Fe2Pd6Cu (space group Fmmm) / optB88-vdW / net magnetic moment: 0.9 μB per atom
Ti₂Cu₃Al (space group No. 65), (100) slab, 8.3 Å film / PBEsol / net magnetic moment: 0.3 μB per atom
MnGaSn (space group I4/mmm), (001) surface, 18.3 Å film / PBEsol / net magnetic moment: 0.7 μB per atom
KMnVF₆ (space group No. 149) / r2SCAN+rVV10 / net magnetic moment: 0.8 μB per atom
D019 Fe3Ge (space group P63/mmc) / WC / net magnetic moment: 1.5 μB per atom [lab value: net moment 1.64 μB/atom (give or take 0.09, at 5 K, by vibrating-sample magnetometry, on a polycrystal)]
Co4Pt (space group I4/m) / HSE06 / net magnetic moment: 1.7 μB per atom
cobalt monosilicide (space group No. 62), (100) slab, 10.6 Å film / rMS-RPBEl / net magnetic moment: 0.4 μB per atom
FePt₂Zn (space group No. 123), (110) slab, 3.9 Å film / HSE06 / net magnetic moment: 1.0 μB per atom